DFT results

When ordered Zr₀.₅Ti₀.₅O₂ (P4̄m2, #115) is calculated with PBEsol, the volume is 10.4 Å³ per atom. When ordered In₀.₇₅Ga₀.₂₅Se₀.₇₅S₀.₂₅ (P3m1, #156) is calculated with PBE+D3(BJ), the electron effective mass is 0.08 electron masses. We ran PBE on Cu₂Ni₆PdSn₃ (P3̄m1, #164) and found that its density of states within about 0.4 eV of the Fermi level is 0.598 states/eV per atom. We ran MACE-MPA-0 (machine-learned potential) on SnCO4 (P4/nbm) (remark: without LO-TO splitting) and found that its highest zone-center phonon is 920 cm⁻¹. When a two-dimensional structure of GaIn₅Se₂Te₄ (in-plane strain: +2%, biaxial) is calculated with PET-MAD-S 1.6 (machine-learned potential), the energy relative to the unstrained cell is 5.536 meV/atom and the mean in-plane stress, positive in tension is 1.120 N/m. We ran PBE on SrZrGaSb (Amm2) (+2% uniaxial strain along [100]) (remark: doubtful) and found that its volume is 26.5 Å³ per atom. We ran PBEsol on ordered Na₀.₅Li₀.₅MoO₂ (C2/m, #12) (-1.6% equibiaxial strain in (100)) and found that its energy relative to the unstrained cell is 7.544 meV/atom and its mean in-plane stress, positive in tension is -7.321 GPa. When ordered Ge₀.₇₅Si₀.₂₅O₂ (R3̄, #148) (uniaxial strain ∥ [11̄00]: +1.6%) is calculated with PBE+D3(BJ), the calculated band gap is 1.52 eV. When TaNbO5 (P2/m) is calculated with PBEsol, the volume is 12.2 Å³ per atom. We ran r2SCAN on Cu₂O₄SnZn (P3̄m1, #164) (remark: doubtful: it includes the strain energy of another functional's geometry) and found that its formation energy is -0.95 eV per atom. When manganese(II) chloride (C2/m, #12) is calculated with LDA (VWN)+U, the magnetic moment is 0.00 μB per atom. When CoNi₃ (I4/mmm, #139) (uniaxial strain ∥ [001]: +1%) is calculated with EAM (force field), the volume is 11.0 Å³ per atom. When H₅Mn₄ (P4̄2m, #111) is calculated with PBE, the volume is 7.6 Å³ per atom. We ran WC on Al₄Co₂MnNi (Cmmm, #65) (Cmmm chemical order, 43% hetero-pairs) (remark: doubtful: it includes the strain energy of another functional's geometry) and found that its energy relative to the Pmmm order is 5.134 meV/atom. When distorted inverse spinel lithium copper vanadate (-4.5% equibiaxial strain in (010)) is calculated with PBEsol (remark: doubtful), the mean in-plane stress, positive in tension is -10.06 GPa. When ordered WS₁.₅Se₀.₅ (P3̄m1, #164) is calculated with rev-vdW-DF2 (remark: doubtful: it includes the strain energy of another functional's geometry), the energy relative to the P3m1 order is 0.935 meV/atom. When Cl₆CsPtRb (F4̄3m, #216) (at p = 3 GPa) is calculated with HSE06@PBE, the calculated smallest direct gap is 3.043 eV. We ran PBEsol on rubidium hexachloroplumbate (Fm3̄m, #225) and found that its volume is 29.4 Å³ per atom. In experiments on Rb2PbCl6 (Fm-3m), the volume is 29.43 Å³/atom (diffraction). When Ni2AuSn (P42/mmc) is calculated with r2SCAN, the volume is 14.5 Å³ per atom. We ran r2SCAN on a two-dimensional structure of PtS₂Se₂Zr (in-plane strain: +1.6%, biaxial) and found that its hole mass (harmonic mean over directions) is 0.776 m_e. When ordered HgS₀.₈₇₅Se₀.₁₂₅ (P3m1, #156) is calculated with MACE-MPA-0 (machine-learned potential), the bulk modulus is 47 GPa. We ran PBEsol on HfLaNO₂ (Pmma, #51) and found that its formation energy is -2.77 eV per atom. When CoFe₂Ni₂Pt₃ (Pmm2, #25) (+1.5% equibiaxial strain in (001)) is calculated with PBEsol, the largest spin moment on one atom is 3.026 μB and the mean in-plane stress, positive in tension is 4.612 GPa. When Se3Cl2 (P21/c) is calculated with SevenNet-l3i5+D3(BJ) (machine-learned potential) (remark: without LO-TO splitting), the highest zone-center phonon is 292 cm⁻¹.